Simulation summary

- Bi2MnSe4 (space group C2/m, no. 12), (001) biaxial strain, ε = -1%: DFT-PBEsol largest atomic spin magnetic moment 4.062 μ_B, E_strain 1.479 meV atom⁻¹, half-trace of the in-plane stress tensor (compression negative) -0.856 GPa [experiment: unstrained Bi2MnSe4 (C2/m): ordered moment 3.45 μB (single crystal, for Mn, 4.2 K, single-crystal neutron diffraction)]
- Rb2SiBrI5 (space group I4mm): DFT (r2SCAN) (remark: doubtful) reciprocal of the direction-averaged inverse hole effective mass 0.861 m0
- Al2CuCGe (space group P3m1, no. 156): DFT-PBE ρ 4.463 g cm⁻³, ⟨d_NN⟩ 2.197 angstrom, a-axis lattice constant 3.487 angstrom, unit-cell edge length c 7.144 angstrom, average Cu-site bond length (9 nearest neighbors) 2.685 angstrom
- NbTa2Te6 (space group Cm, no. 8), (100) biaxial strain, ε = +0.75%: PBE+D3(BJ) d_max from Nb to its first coordination shell 2.897 angstrom, (100) out-of-plane strain -0.746 %
- PtNiPdFe (space group P4/mmm, no. 123): vdW-DF-cx density of states within about 0.2 eV of the Fermi energy 0.900 states/eV per atom, electron spin polarization in an energy window around E_F -58.64 %, largest atomic spin magnetic moment 3.054 μ_B
- Ta3NbS8, sheet, +1% biaxial strain in its plane: DFT (r2SCAN) lowest optical phonon frequency at Γ (imaginary shown as negative) 96.83 1/cm
- ordered GaP0.8As0.2 (space group Imm2, no. 44): DFT-PBE reciprocal of the direction-averaged inverse hole effective mass 0.175 m0, Voigt–Reuss–Hill shear modulus 49.04 GPa, Young's modulus (Voigt–Reuss–Hill average) 120.3 GPa
- AlBNP (space group P3m1, no. 156): HSE06@PBE calculated smallest valence-to-conduction band gap at the same k-point 2.117 eV
- pre-perovskite PbTiO3 (space group I4/m), +2% biaxial strain in the (110) plane, other dimensions held: SevenNet-0 (machine-learned potential) E_strain 5.464 meV atom⁻¹, half-trace of the in-plane stress tensor (compression negative) 2.655 GPa
- β-H2CdO2, (0001) biaxial strain, ε = -0.5%: MACE-MPA-0+D3(BJ) (machine-learned potential) V/N 10.0 Å3/atom [experiment: unstrained H2CdO2 (Cm): volume 9.85 Å³/atom (diffraction)]
- GeBiSb3Te7 (space group P3m1, no. 156), (0001) biaxial strain, ε = +2%: DFT (LDA) (remark: doubtful: the gap is so narrow that the bands may be crossed or inverted) calculated E_gap 0.09 eV
- α-Fe, at a pressure of 2 GPa: DFT-PBE magnetization M 2.17 μ_B/atom [experiment: Fe (bcc, Im-3m) at ambient pressure: saturation moment per atom 2.2 μB]
- AlCuCoRu (space group F-43m, no. 216): DFT-PBEsol magnetization M 0.36 μ_B/atom
- InLiOTe (space group Pmm2, no. 25), (001) biaxial strain, ε = -2.25%: DFT-PBE V/N 21.9 Å3/atom
- ordered Hf0.5Zr0.25Ti0.25O2 (space group P-42m, no. 111), (001) biaxial strain, ε = -0.75%: DFT-PBEsol lowest optical phonon frequency at Γ (imaginary shown as negative) 100.1 1/cm
- CsLi3S2 (space group P-3m1), +1% biaxial strain in the (0001) plane: r2SCAN+SOC electron effective mass 0.44 m0
- full-Heusler InCo2Fe: RPBE mean Fermi speed 5.671 10⁵ m/s, largest atomic spin magnetic moment 2.805 μ_B
- rock-salt TiN (space group Fm-3m, no. 225): DFT-PBE ρ 5.350 g cm⁻³, ⟨d_NN⟩ 2.126 angstrom, a-axis lattice constant 4.251 angstrom, average Ti-site bond length (6 nearest neighbors) 2.126 angstrom [experiment: density 5.43 g/cm³ (face-centred cubic), a = 4.239 Å (fcc metal lattice, 298 K)]
- Ge2SiC (space group P-6m2, no. 187): rVV10 V/N 22.6 Å3/atom
- Sc2RuBiO6 (space group R3): DFT-PBE a-axis lattice constant 5.478 angstrom, unit-cell edge length c 14.76 angstrom, ρ 6.443 g cm⁻³, ⟨d_NN⟩ 2.082 angstrom, shortest Sc–neighbor distance in the first coordination shell 2.057 angstrom, d_max from Sc to its first coordination shell 2.266 angstrom
- cuprite (Cu2O): DFT-PBEsol (remark: without LO-TO splitting) highest-frequency Γ mode without LO–TO splitting 654 1/cm [experiment: highest zone-centre phonon 79 meV (Γ4- (Γ15-) mode)]
- CdZnS2 (space group P3m1), +2% uniaxial strain along [11-20]: DFT-PBEsol (remark: doubtful: it includes the strain energy of another functional's geometry) E_strain 4.575 meV atom⁻¹
- Al3PAs2 (space group Cc): DFT-PBE (remark: doubtful) electron effective mass 0.33 m0
- AlTaO4 (space group I-4m2): PBE0@PBE calculated smallest valence-to-conduction band gap at the same k-point 5.057 eV
- ordered Mg0.25Hg0.75S0.5Se0.5 (space group P3m1, no. 156): PBE0 calculated smallest valence-to-conduction band gap at the same k-point 1.218 eV
- Co2PtNiGe8 (space group C2/m), +0.8% biaxial strain in the (001) plane: DFT-PBEsol density of states within about 0.4 eV of the Fermi energy 0.340 states/eV per atom, E_strain 1.017 meV atom⁻¹, half-trace of the in-plane stress tensor (compression negative) 1.362 GPa
- galena (PbS) (space group Fm-3m, no. 225), (001) biaxial strain, ε = -0.75%: optB86b-vdW calculated E_gap 0.35 eV [experiment: unstrained PbS (Fm-3m): band gap 0.41 eV (direct)]
- ordered Na0.5Li0.5NbO3 (space group R3, no. 146), uniaxially strained by -2.4% along [0001]: MACE-MPA-0 (machine-learned potential) V/N 11.8 Å3/atom
- 4H-SnS2: PBE+D3(BJ) formation energy per atom -0.55 eV/atom [experiment: SnS2 (P-3m1): formation enthalpy -40 kcal/mol (298 K)]
- LuLaO3 (space group P3m1, no. 156), (0001) biaxial strain, ε = +2%: DFT-PBEsol (0001) out-of-plane strain -2.341 %
- ordered Cs1.5Rb0.5PtCl6 (space group P-4m2, no. 115): DFT-PBE lowest optical phonon frequency at Γ (imaginary shown as negative) 30.93 1/cm, orientationally averaged electronic relative permittivity ε_r,∞ 2.945, zero-frequency electronic refractive index (directional average) 1.716
- Cu3CsS2 (space group P-3m1, no. 164): DFT (r2SCAN) reciprocal of the direction-averaged inverse hole effective mass 0.691 m0